According to HSE06, ZrIn$_{2}$I$_{6}$ (R$\bar{3}$, no. 148) has a calculated smallest direct gap of 2.058 eV. At the r²SCAN level, PtZr$_{2}$SiGe (I4/m, no. 87) (at the lattice parameters of Ti$_{2}$PtSiGe) shows a mean distance to the nearest neighbour of 2.452 Å and a mean distance from the Zr site to its 15 nearest neighbours of 2.960 Å. According to PET-MAD-S 1.6 (machine-learned potential), TiW2Al6 (C222) has a lowest optical phonon at the zone centre (negative if imaginary) of -104.4 cm⁻¹. At the vdW-DF2 level, CoPuC$_{2}$ (Amm2, no. 38) ((001) in-plane biaxial strain of +2.25%) shows a volume of 13.8 Å³ per atom. At the HSE06 level, rhombohedral BaBiO3 (R-3) (remark: doubtful: the cell's symmetry or starting geometry may have kept it from a lower structure) shows a calculated smallest direct gap of 2.053 eV. At the HSE06 level, GaCdAg$_{6}$ (P4/mmm, no. 123) shows a volume of 17.8 Å³ per atom. At the PBEsol+U level, NiRbO$_{6}$I (P312, no. 149) (at a pressure of 6 GPa) shows a mean electron mass of 2.36 electron masses. According to r²SCAN, AlW$_{2}$TiC$_{2}$ (P6$_{3}$/mmc, no. 194) has an energy of formation of -0.47 eV per atom. According to SevenNet-l3i5 (machine-learned potential), GaCoU (P$\bar{6}$2m, no. 189) has a volume of 16.6 Å³ per atom. At the r²SCAN level, Cu$_{2}$YBaSi$_{2}$ (P$\bar{3}$m1, no. 164) shows an energy of formation of -0.53 eV per atom. At the WC level, AlAgSe$_{2}$ (P$\bar{4}$m2, no. 115) ((001) in-plane biaxial strain of -1.5%) shows a calculated band gap of 0.71 eV. When unstrained AlAgSe2 (chalcopyrite, I-42d) is measured, the band gap is 2.55 eV. According to rVV10, C$_{13}$H$_{10}$N$_{4}$O$_{5}$ (C2, no. 5) has a volume of 9.6 Å³ per atom. Experimentally, it has a volume of 9.89 Å³/atom (120 K, diffraction). At the GGA-PBEsol level, In6P3BiSb2 (P3m1) shows an energy of formation of -0.05 eV per atom. At the WC level, trigonal BaSi$_{2}$ (P$\bar{3}$m1, no. 164) shows a density of states within about 0.2 eV of the Fermi level of 0.274 states/eV per atom and a mean Fermi velocity of 6.043 10⁵ m/s. At the GGA-PBEsol level, CaSbAsO$_{6}$ (P312, no. 149) (remark: without LO-TO splitting) shows a top optical phonon of 686 cm⁻¹. At the SevenNet-l3i5 (machine-learned potential) level, Sr4N2HBr (R-3m) shows an elastic constant C44 of 20.08 GPa, a Poisson's ratio (Hill average) of 0.269, a longitudinal speed of sound in a polycrystal of 4.241 km/s, a transverse speed of sound in a polycrystal of 2.383 km/s and an elastic Debye temperature of 278.9 K.